formula; symmetry; case; method; remark; result; measured
Ta2Mn3Fe; P63/mmc, hexagonal; element: Mn; r2SCAN, with a core hole; -; "mean Mn 2p3/2 BE (with core hole) 638.54 eV; maximum Mn 2p3/2 BE difference between sites 0.00 eV"; -
Fe2AuAs; P21/m, monoclinic; -; r2SCAN+rVV10; -; cell volume per atom 14.9 Å^3/atom; -
Mn3TiN3; Pmmm, orthorhombic; -; r²SCAN; -; "mass density 6.01 g/cm3; energy relative to competing phases 72 meV/atom; cohesive energy per atom 5.01 eV per atom; N(E_F) 0.47 per eV per atom"; -
Ni2Ir2S5; I-4, tetragonal; -; r2SCAN+rVV10; the magnetic order is undecided; magnetic moment 0.04 μ_B/atom; -
FeIr3; I4/mmm; -; r²SCAN; -; bulk modulus 312 GPa; -
Tm4LuOsTe4; P-1; -; r2SCAN+rVV10; -; "mass density 9.33 g/cm3; energy relative to competing phases -37 meV/atom; N(E_F) 0.37 per eV per atom"; -
MgNiAl4; Pmma, orthorhombic; -; the learned potential PET-OMATPES, at its own relaxed structure and not DFT's; -; "volume after relaxation with a machine learning potential 16.07 Å^3/atom; MLFF-predicted E_form after MLFF relaxation -0.280 eV per atom; formation energy with respect to competing phases, with relaxations and energies from the same ML interatomic potential -4 meV/atom"; -
W2SiO6; Pnma; -; r²SCAN; -; cell volume per atom 11.2 Å^3/atom; -
Ti2NbO5; C2/m, monoclinic; -; r2SCAN+U; -; magnetic moment 0.00 μ_B/atom; -
Mn3CP; Cmcm; -; r2SCAN+rVV10; -; cell volume per atom 10.8 Å^3/atom; -
Ta37Ni26Ga15; C2/m; no spin; r²SCAN; -; formation energy from the elements -0.34 eV per atom; -
Pd2FeGa; I4/mmm, tetragonal; -; r²SCAN; -; "mass density 9.94 g/cm3; cohesive energy per atom 4.30 eV per atom; N(E_F) 0.517 per eV per atom"; -
CsBeVS3; P21/m; -; HSE06; -; formation energy from the elements -1.33 eV per atom; -
Mn7OsIr2Ga2; P-4m2, tetragonal; -; r²SCAN; -; "mass density 10.98 g/cm3; energy relative to competing phases -8 meV/atom; cohesive energy per atom 4.57 eV per atom; N(E_F) 0.35 per eV per atom"; -
CuAl3O6; P21/c, monoclinic; -; r²SCAN; -; magnetic moment 0.00 μ_B/atom; -
K4GeO3(NH2)2; P21/c, monoclinic; -; G0W0 from r2SCAN; -; calculated difference between the direct and fundamental G0W0 band gaps without excitonic effects 0.02 eV; -
NbCo2As3; P-6m2; -; r2SCAN+rVV10; -; "mass density 8.19 g/cm3; energy relative to competing phases 32 meV/atom; cohesive energy per atom 4.72 eV per atom; N(E_F) 0.56 per eV per atom"; -
In2Al; P-1; -; r²SCAN; -; formation energy from the elements 0.01 eV per atom; -
(1 1 0) skutterudite CoAs3 surface; -; no spin; r²SCAN; -; surface energy γ 1.29 J m⁻²; -
Ni2SnRuO6; P-1, triclinic; -; r2SCAN+U+rVV10; -; formation energy from the elements -1.39 eV per atom; -
Li3In3Sn5; P-43m, cubic; start: HSE06; G0W0 from HSE06 with spin-orbit coupling; -; "G0W0 class margin 0.57 eV; signed inversion gap at the G0W0 level (negative when bands are inverted) -0.57 eV; lasting inversion energy E_inv at the G_0W_0 level -0.57 eV"; -
tetragonal LiMnO2; -; -; r2SCAN+U; -; bulk modulus 113 GPa; -
Na2TcPb; P-6m2, hexagonal; -; r²SCAN; the magnetic order is undecided; magnetic moment 0.00 μ_B/atom; -
MgMoO; P4/mmm, tetragonal; -; r²SCAN; -; cell volume per atom 11.8 Å^3/atom; -
Sc3Co2Pd4Sn3; I4/mmm, tetragonal; -; r²SCAN; -; cell volume per atom 16.7 Å^3/atom; -
TiNbMn4; P63mc, hexagonal; -; r²SCAN; -; cell volume per atom 14.4 Å^3/atom; -
NaNbO3; Fd-3m; compare: structure; RPBE against the same structure relaxed again; -; ΔE (RPBE) relative to the lower-lying structure in the trial report 89 meV/atom; -
CrHf4N3; Pbcm, orthorhombic; -; r²SCAN; -; cell volume per atom 13.8 Å^3/atom; -
Mg3SbN; P63/mmc, hexagonal; -; r²SCAN; -; "mass density 3.88 g/cm3; cohesive energy per atom 3.09 eV per atom; N(E_F) 0.118 per eV per atom"; -
Pb2CrO5; C2/m; -; HSE06; -; calculated energy gap 2.47 eV; Pb2CrO5 (C2/m): band gap = 2.4 eV (film, spectral photoconductivity)
BaCuN; Pnma, orthorhombic; no spin; r²SCAN; -; cell volume per atom 20.9 Å^3/atom; BaCuN (C2/c): volume = 20.67 Å³/atom (diffraction)
CaMnHf2Se6; P-31m, trigonal; -; r²SCAN; -; formation energy from the elements -1.54 eV per atom; -